Computed values

formula; symmetry; system; theory; remark; result; experiment
zincblende CdS; -; +1% [110] uniaxial strain; GGA-PBEsol; -; CBM effective mass 0.11 mₑ; unstrained CdS (wurtzite, P63mc): electron mass = 0.21 m_e (300 K)
tetragonal KLaSn2O6; I-42m; (001) biaxial strain, ε∥ = +2%, ε⊥ = 0; GGA-PBEsol; -; "elastic strain energy 10.14 meV/atom; mean in-plane normal stress in the tension-positive convention 6.194 GPa"; -
rhombohedral B5AlN4P2; R3; under biaxial strain of -1% in the (0001) plane; TASK; -; harmonic average of the effective mass of holes over crystal directions 0.636 mₑ; -
monoclinic HfTaS3Se; Cm; -; r²SCAN+D3(BJ); -; density of electronic states g(E) within roughly 0.2 eV on either side of the Fermi level 0.344 states/eV per atom; -
SrAg2S2; C2/c; -; r²SCAN+SOC; -; CBM effective mass 0.29 mₑ; -
tetragonal UMn2Ge2; I4/mmm; under biaxial strain of +3.6% in the (001) plane; HISS; doubtful; volume per atom 21 Å^3/atom; unstrained UMn2Ge2 (I4/mmm): volume = 17.12 Å³/atom (diffraction)
orthorhombic TiSi2O6; C222; pressurized to 5 GPa; PET-OMat-S (machine-learned potential); -; volume per atom 15 Å^3/atom; -
tetragonal Cr3NiAl4; P4/mmm; -; WC; -; net magnetic moment μ 1.0 μ_B/atom; -
monoclinic NbW2S3Te3; Cm; under biaxial strain of +1.2% in the (100) plane; r²SCAN+D3(BJ); -; "largest S–ligand distance in the first coordination shell 2.457 Å; strain along the (100) plane normal -1.109 %"; -
orthorhombic PdSn3; Cmce; under biaxial strain of -1% in the (001) plane; DFT-LDA; -; density of electronic states g(E) within roughly 0.4 eV on either side of the Fermi level 0.373 states/eV per atom; -
orthorhombic Sr2Y4Au4ZnAgIn6; Imm2; in the Ca2Y4Au4ZnAgIn6 lattice; r²SCAN; -; density of electronic states g(E) within roughly 0.4 eV on either side of the Fermi level 0.349 states/eV per atom; -
rhombohedral Be2Zn3S3Te2; R3m; -; HSE; -; volume per atom 21 Å^3/atom; -